According to PBE+D3(BJ), TiSnSe4 [P21/m] has an average volume per atom of 23 Å3/atom.
According to PBE, a (110) slab of HfZrCN [P4/mmm] (9.2 Å thin film) has a vacuum work function of 3.0 eV.
According to MACE-MPA-0 (machine-learned potential), La2PtAuAl6 [Cm] has an average volume per atom of 21 Å3/atom.
At the r2SCAN+D3(BJ) level, a neutral Zn antisite on the Cu site (site 3 of 3) in CuZnO2 [P3m1] (48-atom supercell, elemental reference states) shows a formation enthalpy of -2.1 eV.
At the r²SCAN level, a neutral vacancy on the Nb sublattice in yttrium niobate (YNbO4) [P21] (24-atom host supercell) shows an average outward breathing displacement of the defect's nearest neighbours of 0.466 angstrom and a largest displacement magnitude among host-lattice atoms of 1.614 angstrom.
At the PBEsol level, a Pb-on-Cu substitution (site 1 of 4) in Ag3Cu5O4 [Cm] (Pb doping level: 10%) shows a lattice parameter along the a axis of 6.389 angstrom, a b lattice parameter of 5.946 angstrom, a length of lattice vector c of 9.331 angstrom, an average of the 2 shortest interatomic distances from the doping site of 2.344 angstrom and a relative change in mean atomic volume of 4.441 %.
According to PBEsol, cubic silver(I) oxide has a lattice parameter along the a axis of 4.704 angstrom. In the lab, it shows a = 4.72 Å (cubic, 298 K).
At the PBEsol level, CoIr3Si4 [Pm] shows an average volume per atom of 13 Å3/atom.
At the PBEsol level, a S-on-Cl substitution in vacancy-ordered double perovskite cesium hexachlorotitanate (1-in-24 replacement) shows a total spin magnetic moment of the cell of 1 μ_B and a largest local magnetic moment (spin contribution) of 0.442 μ_B.
At the r²SCAN level, BaSrHfTiO6 [Pmm2] (remark: doubtful: the cell and its end members may not have kept one structure) shows an alloy formation enthalpy from the P4mm parent compounds BaSrTi2O6 and BaSrHf2O6 of 4.356 meV atom⁻¹.
According to HSE06, Li2TaNbS6 [R3] has a theoretical electronic band gap of 1.7 eV.
At the PBE+rVV10L level, CoNiSi4 [C2/m] (remark: doubtful: it includes the strain energy of another functional's geometry) shows an enthalpy of formation of -0.5 eV per atom.
According to LDA, a Ta-on-Hf substitution in HfTi3 [P4/mmm] (1-in-8 replacement) has an average DOS within approximately ±0.4 eV of the Fermi level of 1.714 states/eV per atom.
At the PBEsol level, a (100) slab of IrPdSi2 [Pmn21] (7.0 Å thin film) shows an average distance from each atom to its closest neighbor of 2.346 angstrom, a z_max − z_min of the slab's atomic positions of 5.091 angstrom and a shortest interatomic contact of 2.302 angstrom.
According to rSCAN, a (100) slab of Al5P3As2 [Imm2] (7.9 Å thin film) (remark: doubtful: it includes the strain energy of another functional's geometry) has a surface formation energy of 0.9 J m⁻².
At the PBEsol level, a (110) slab of TiVC2 [P4/mmm] (10.5 Å thin film) shows a vacuum work function of 4.1 eV.
At the LDA level, a (001) film of NaCl (about 14 Å thick) shows a conduction band minimum below the vacuum level of 1.5 eV.
According to LDA, a (001) slab of orthorhombic chromium monoboride (5.8 Å thin film) (remark: doubtful) has a theoretical electronic band gap of 0.0 eV. Experimentally, bulk CrB (orthorhombic, Bf type, Cmcm) has a band gap of 0 eV (metallic, no gap).
According to HSE06@PBE, the (11-20) surface of ZnCdSe2 [R3m] (4.1 Å film) has a theoretical electronic band gap of 3.0 eV. In the lab, bulk ZnCdSe2 (alloy, F-43m) shows a band gap of 2.1 eV (experimental value quoted from Adachi's 2009 compilation).
According to PBEsol, a neutral Si-on-Co antisite in CoSi2 [R-3m] (under -2.25% of biaxial strain in the (111) plane, 24-atom cell) has an average outward breathing displacement of the defect's nearest neighbours of 0.136 angstrom and a largest displacement magnitude among host-lattice atoms of 0.144 angstrom.
According to optB86b-vdW, MoFe2B4 [Immm] has a net magnetic moment μ of 0.2 μB/atom.
According to LDA, a sheet of GeBiSbTe4 [R3m] (1 layer) (remark: doubtful) has a conduction band minimum below the vacuum level of 5.0 eV.
According to PBEsol+D3(BJ), Al2SbAs [P-4m2] has an average volume per atom of 25 Å3/atom.
At the PBE+D3(BJ) level, a neutral vacancy on the S sublattice (next to 3 In) in InGa3Se2S2 [P3m1] (32-atom supercell, elemental reference states) (remark: doubtful) shows a formation enthalpy of 2.2 eV.